Calculated properties

## BeZn₄S₅ (space group I4̄m2)
r²SCAN results
ΔEf: -1.0 eV atom⁻¹

## Y₄InZn (space group P4/mmm)
PBEsol results
ΔEf: -0.3 eV atom⁻¹

## ordered Pd₃In₁.₅Ga₀.₅Mg (space group Cmmm)
SOGGA11 results
ΔEf: -0.6 eV atom⁻¹

## cubic aluminum phosphide
LDA results
ΔEf: -0.6 eV atom⁻¹
measured: formation enthalpy = -167 kJ/mol (zinc blende, 298 K)

## NaNCO (space group R3m)
HSE06 results
ΔEf: -1.0 eV atom⁻¹
measured: formation enthalpy = -405 kJ/mol (298.15 K, critically evaluated thermochemical data)

## In3GaN2As2 (space group P3m1)
PET-MAD-S 1.6 (machine-learned potential) results
ΔEf: -0.1 eV atom⁻¹

## Sc₃Ge (space group Pm3̄m)
PBEsol results
ΔEf: -0.4 eV atom⁻¹

## LaAg₂Al₃ (space group P6/mmm)
r2SCAN+rVV10 results
ΔEf: -0.4 eV atom⁻¹

## ordered Mg₀.₇₅Cd₀.₁₂₅Zn₀.₁₂₅ (space group I4/mmm)
mBEEF results
ΔEf: 0.0 eV atom⁻¹

## ordered In₁.₅Al₀.₅O₃ (space group P6̄m2)
rSCAN results
remark: doubtful: it includes the strain energy of another functional's geometry
ΔEf: -2.2 eV atom⁻¹

## YSc₂InN₄ (space group R3m)
r²SCAN results
ΔEf: -1.6 eV atom⁻¹

## Sr2AuSb (space group Fm-3m)
PBEsol results
ΔEf: -0.9 eV atom⁻¹